Calculated properties

Calculations on MgTaN2 (space group R-3m, rhombohedral) with r²SCAN yield a V/N of 10.4 Å³/atom. Calculations on the (100) surface of PbB4O7 (space group Pmn21) with r²SCAN yield a surface energy per unit area of 0.90 J/m2. With r2SCAN+U, we obtain for KGdW2O8 (space group C2/c, monoclinic) an E_form of -2.70 eV/atom. Calculations on CdAl4As4S (space group R3m, rhombohedral) with HSE yield a calculated minimum direct band gap of 2.38 eV and a calculated band gap in the presence of spin-orbit coupling of 2.16 eV. Calculations on Cu2Ga2SeS3 (space group C2) with r²SCAN yield an E_form of -0.67 eV/atom. Calculations on Ca2Rh2Al (space group Immm, orthorhombic) with r²SCAN yield an E_form of -0.67 eV/atom. With a Pourbaix diagram (r2SCAN, with tabulated energies of ions and oxides), we obtain for YAu3Ga2 (space group C2/m, monoclinic) (pH: 7) a Gibbs free energy relative to the stable Pourbaix phases at 1.23 V and pH 7 of 2.80 eV/atom, a proportion of atoms other than O and H forming aqueous or gaseous species at 1.23 V and pH 7 of 17 % and a V(O-containing solid products)/V(parent) at pH 7, E = 1.23 V of 0.5. Calculations on AgMg2InSe4 (space group I-42m, tetragonal) with r2SCAN+rVV10 with the gap of HSE06, with independent particles yield a n_max at 1550 nm of 2.38. With r2SCAN, with independent particles, we obtain for ordered ScSe0.8S0.2 (space group I4/m, tetragonal) a 365 nm k value of the film of 0.58 and a real part of the film's complex refractive index at 365 nm of 2.31. Calculations on ZrSnO4 (space group P2/c, monoclinic) (temperature: 300) with r²SCAN yield a κ_ph ∥ c (300 K, BTE, r2SCAN) of 13.24 W/(m K). With phonons alone in r2SCAN, at 300 K, we obtain for Ti3Nb2Mo (space group P21/m, monoclinic) an electron λ_mfp (300 K, r2SCAN, any SOC correction applied) of 2.0 nm and an intrinsic (phonon-limited) resistivity ρ at 300 K of 72.56 μΩ cm. With r²SCAN, we obtain for Nb4SiTe4 (space group Pbam, orthorhombic) a theoretical density of 5.99 g/cm3, an energy above the convex hull of competing phases of -122 meV/atom, an E_coh of 5.11 eV/atom and a DOS at the Fermi level of 0.13 per eV per atom. Calculations on ferroelectric LiNbO3 (space group R3c, rhombohedral) with HSE06, on the structure from r2SCAN, of the electrons alone, at long wavelengths yield a HSE06 refractive index of 2.139 and a birefringence Δn calculated with HSE06 of 0.062. As measured, it has a refractive index of 2.3 (at 515 nm) and a size of the birefringence of 0.09 (single crystal, at 589 nm). With r²SCAN, we obtain for Ag6ZnIn2 (space group Cmcm, orthorhombic) a V/N of 18.0 Å³/atom. With HSE06+D3, we obtain for Bi3TeSe2 (space group P-3m1, trigonal) a V/N of 29.5 Å³/atom. With HSE06 with spin-orbit coupling, we obtain for gamma-N a HSE06 spin-splitting energy ΔE at the CBM of 0.000 meV, a HSE06 band-gap energy (SOC included) of 9.18 eV, a VBM spin splitting (HSE06) of 0.000 meV, a coefficient of the k-linear term in the valence-band-edge spin splitting calculated with HSE06 of 0.00 eV Å, a coefficient of the k-linear term in the conduction-band-edge spin splitting calculated with HSE06 of 0.00 eV Å and a difference between the minimum direct gap and the fundamental gap (HSE06+SOC) of 0.21 eV. Experimentally, N2 (Pa-3) has an optical gap of 8.5 eV (film, 6 K, VUV absorption). Calculations on Gd3As2Te (space group C2/m, monoclinic) with r²SCAN yield a bulk elastic modulus of 73 GPa. Calculations on paramelaconite (Cu4O3) with r2SCAN+U yield a bulk elastic modulus of 137 GPa. Calculations on the (0001) facet of NdPa2O6 (space group P-3m1, trigonal) with r2SCAN+rVV10 yield a vacuum work function of 2.52 eV. With HSE, we obtain for olivine-type Lu2ZnS4 a magnetic moment of 0.00 μB per atom. Calculations on Sc3Rh4Zn (space group R-3m, rhombohedral) with r²SCAN yield a theoretical density of 8.13 g/cm3, an energy above the convex hull of competing phases of 5 meV/atom, an E_coh of 5.38 eV/atom and a DOS at the Fermi level of 0.27 per eV per atom. With r²SCAN, we obtain for Cr3TiN4 (space group Pm-3m) a flat-surface absorptance averaged over the solar spectrum of 57 %, a visible light transmission (VLT) at 10 nm film thickness of 39 %, a plasmonic figure of merit −ε′/ε″ at 633 nm of 0.00, a R(633 nm) of 36 %, an average interband ε_2 from 800 to 2500 nm of 7.5 and an average C_abs/V of a small sphere in water (λ = 700–1350 nm) of 12.13 μm² per μm³. Calculations on BaGa2SiS6 (space group P1, triclinic) with r2SCAN+rVV10 with the gap of HSE06, with independent particles yield a 193 nm k value of the film of 1.49 and a real part of the film's complex refractive index at 193 nm of 2.95. Calculations on LuZrGe4 (space group Amm2, orthorhombic) with Eliashberg theory (on r2SCAN's linear response, with PBEsol's spin-orbit correction) yield a λ⟨ω²⟩ (r2SCAN, with any SOC correction) of 126 meV² and a logarithmic moment ω_log of the Eliashberg spectral function at the r2SCAN level, after any spin-orbit correction of 16.7 meV.